## Ga5As3Te3 (No. 25)
r2SCAN+rVV10 results
modulus of rigidity (G): 33 GPa
E-modulus: 81 GPa

## Sr2Zn5Si3 (No. 99)
r²SCAN results
ρλ: 22.6 10⁻¹⁶ Ω m²
resistivity times electron mean free path along the axis where the product is smallest: 17.1 10⁻¹⁶ Ω m²
resistivity scaling figure of merit ρ_0 × λ (worst axis): 62.8 10⁻¹⁶ Ω m²
charge-current spin polarization P_j (majority spin positive): 0.00 %

## NiZnSb (F-43m)
PBEsol results
modulus of rigidity (G): 42 GPa
E-modulus: 113 GPa

## Ta4Nb4Re (No. 12), spin-orbit: if heavy
the Boltzmann equation for a metal (on r2SCAN's electron-phonon coupling, with PBEsol's spin-orbit correction) results
phonon contribution to the electrical resistivity at 300 K at the r2SCAN level, with any spin-orbit coupling (SOC) correction included: 31.90 μΩ-cm
electrical resistivity due to phonon scattering at 300 K along the least resistive direction: 28.02 μΩ-cm
ρ_max/ρ_min over crystal directions: 1.50
electron mean free path λ at 300 K (r2SCAN, with any SOC correction): 3.6 nm
electron Drude lifetime τ_D at T = 300 K from r2SCAN, with spin–orbit correction if any: 7.2 fs
line resistivity at 8 nm linewidth and 300 K (square cross-section, r2SCAN with any spin-orbit coupling correction): 38.6 μΩ-cm

## Ba3In2Te2S4 (Imm2), temperature: 300
Boltzmann equation in r2SCAN results
mean κ_lat at T = 300 K obtained by solving the phonon Boltzmann equation with r2SCAN force constants: 0.99 W m-1 K-1
300 K lattice thermal conductivity (LTC) in the lowest-κ direction from r2SCAN Boltzmann transport calculations: 0.65 W m-1 K-1
anisotropy factor κ_lat(max)/κ_lat(min) at T = 300 K from the BTE with the r2SCAN meta-GGA: 2.36
average phonon broadening relative to mode frequency at 300 K from the BTE with the r2SCAN functional: 3.20 %
r2SCAN BTE coherent share of κ_lat at 300 K: 11.86 %

## AgRu2V3O12 (No. 2)
Meep, on r2SCAN+U with the gap of HSE06 results
wire-grid polarisation extinction ratio for 248 nm light: 22.4 dB
WGP transmittance at 248 nm: 48 %

## Bi2ScS4Cl (C2/m)
perturbation theory (r2SCAN) results
electronic contribution to the dielectric constant as entered in AMSET: 8.6

## argutite (GeO2)
r2SCANh results
ΔH_f: -1.83 eV per atom
expt.: formation enthalpy -580.1 kJ/mol (298.15 K)

## scheelite-type KTcO4 (I41/a)
HSE06 results
volume per atom: 17.7 A^3/atom
expt.: volume 16.99 Å³/atom (diffraction)

## Zr3TiSn4O12 (Pm)
HSE06, of the electrons alone, at long wavelengths results
real part of the refractive index: 2.291
Δn: 0.124

## (10-12) Sc3P2Te surface (No. 194)
r²SCAN results
vacuum work function: 2.90 eV

## (211) Mg8In surface (No. 139)
r²SCAN results
E_surf: 0.73 J m-2

## Ca3GaAs3 (No. 62)
r²SCAN results
κ_lat along the a axis at 300 K from the phonon Boltzmann equation in r2SCAN: 1.52 W m-1 K-1
κ_L along b at 300 K (r2SCAN, phonon BTE): 3.06 W m-1 K-1
c-axis κ_lat at 300 K from first-principles Boltzmann transport (r²SCAN): 1.29 W m-1 K-1
phonon mean free path at 50% cumulative lattice thermal conductivity at 300 K (BTE, r2SCAN): 14.4 nm
average LTC at 300 K excluding isotope scattering, from r2SCAN Boltzmann transport calculations: 1.97 W m-1 K-1
fractional four-phonon contribution to the inverse lifetime of heat-carrying phonons at 300 K from Boltzmann transport theory at the r2SCAN level: 6.1 %

## Pd8Au2Al (C2/m)
r²SCAN results
modulus of rigidity (G): 44 GPa
E-modulus: 122 GPa

## CaRu2Ge2 (No. 139)
r²SCAN results
volume per atom: 18.1 A^3/atom

## Ni34Mn3O40 (No. 139)
Boltzmann equation in r2SCAN+U results
remark: without scattering by spins
κ_l,avg at T = 300 K from r²SCAN+U: 16.46 W m-1 K-1

## Ce3Al (No. 194)
r²SCAN results
remark: the magnetic order is undecided
highest magnetic moment on any atom: 0.79 μB
J_s: 0.00 T
absolute value of the spin polarization at E_F: 0.00 %
ferromagnetic stabilization energy relative to the lowest competing magnetic order: -1 meV per magnetic atom

## Cu2SnSe2S (No. 9), temperature: 300
r²SCAN results
fractional four-phonon contribution to the inverse lifetime of heat-carrying phonons at 300 K from Boltzmann transport theory at the r2SCAN level: 17.5 %
phonon mean free path at 50% cumulative lattice thermal conductivity at 300 K (BTE, r2SCAN): 248.1 nm

## (110) C6O3N6 surface (No. 19)
r2SCAN+rVV10 results
remark: perhaps lowered by a distortion
E_surf: 0.07 J m-2

## TiRhZn (P-3m1)
r²SCAN results
modulus of rigidity (G): 50 GPa
E-modulus: 137 GPa

## Cu2InAlSe4 (No. 82)
r2SCAN, quasi-harmonic to first order results
r2SCAN-calculated average linear thermal expansivity at T = 300 K: 9.1 ×10⁻⁶ K⁻¹
r²SCAN mean coefficient of linear thermal expansion (CLTE) between 300 and 1000 K: 9.6 ×10⁻⁶ K⁻¹
average Grüneisen parameter at 300 K (r2SCAN): 1.05
constant-volume thermal pressure coefficient at 300 K from the r2SCAN functional: 1.77 MPa/K
r2SCAN lattice thermal expansion coefficient (1/a)(da/dT) at 300 K: 9.8 ×10⁻⁶ K⁻¹
linear thermal expansion coefficient along the b axis at 300 K (r2SCAN): 9.8 ×10⁻⁶ K⁻¹

## NiZnSn (F-43m)
r2SCAN+rVV10 results
plasma frequency along the a axis: 8.10 eV
plasma frequency for light polarized along b: 8.10 eV
unscreened plasma frequency along c: 8.10 eV
intraband plasma frequency maximised over crystal directions: 8.10 eV

## InGeS3 (R-3), (0001) surface
r2SCAN+rVV10 results
ionisation energy: 6.45 eV

## AgZn2GaS4 (I-42m)
ensemble Monte Carlo (on r2SCAN's valleys corrected by HSE06) results
mean electron velocity over the first 50 nm of travel (E = 20 kV/cm): 0.75 10⁷ cm/s
electron drift velocity v_d at E = 20 kV/cm: 0.90 10⁷ cm/s